DFT results

Formula, Space group, System, Functional, Result, expt.
okayamalite (Ca2SiB2O7), -, -, r2SCANh, theoretical energy band gap 7.55 eV, -
NaZn2InTe4, "I-42m, tetragonal", -, HSEsol, theoretical smallest valence-to-conduction band separation at the same k-point 1.85 eV; theoretical band gap with SOC 1.54 eV; ρ 5.04 g/cm³; energy above the convex hull of competing phases 53 meV atom⁻¹, -
Ba2PtGe3, "Fmmm, orthorhombic", -, "Ziman's formula (on r2SCAN's electron-phonon coupling, with PBEsol's spin-orbit correction)", "relative increase in electron-phonon resistivity with temperature at 300 K in r²SCAN (spin-orbit correction included, if any) 0.348 % per K", -
Cs2Hg3I8, "Cm, monoclinic", -, r2SCAN+rVV10, shear elastic modulus 5 GPa; Young's modulus 12 GPa, -
stannite-type CZGS, -, "gap: HSE06, wavelength: 589, thickness: 500", r2SCAN with independent particles and HSE06's gap, spread of the absorption onset energy E_onset between polarisations 0.34 eV; α(589 nm) 3.18 per μm; photovoltaic efficiency limit for an absorber thickness of 500 nm 26.5 %; independent-particle electronic dielectric constant 6.89, "Cu2ZnGeS4 (phase not stated): electronic permittivity 6.3 (Sellmeier extrapolation to infinite wavelength, spectroscopic ellipsometry)"
Pr4Mg5Ge6, "Cmc2_1, orthorhombic", -, r²SCAN, bulk modulus K 63 GPa, -
CdZn4Se5, I-4, -, DD-RSH-CAM with spin-orbit coupling, theoretical energy band gap 2.69 eV, "Cd0.2Zn0.8Se (alloy, zincblende, F-43m): band gap 2.37 eV (film, 300 K, spectroscopic ellipsometry)"
MnFeCo2, "P4/mmm, tetragonal", -, "r2SCAN, from the optical spectrum", intraband plasma energy ħω_p 4.49 eV, -
Ti5NbC3, C2/m, -, r2SCAN+rVV10, volume 13.3 Å^3/atom, -
BaPt2Al, "Pnma, orthorhombic", -, r²SCAN, transport spin polarisation Pt (negative for minority spin) 0.00 %; lowest plasma frequency ωp along any direction 3.13 eV; maximum plasma frequency over all directions 4.83 eV; ρλ figure of merit 21.0 10⁻¹⁶ Ω m²; ρ0λ along the optimal transport axis 13.0 10⁻¹⁶ Ω m²; ρ0λ along the worst transport axis 30.6 10⁻¹⁶ Ω m², -
CuRh2O4, I41/amd, -, r²SCAN, magnetic moment per atom 0.14 μ_B/atom, -
α-KNO3, Pnma, -, HSE06, magnetic moment per atom 0.00 μ_B/atom, -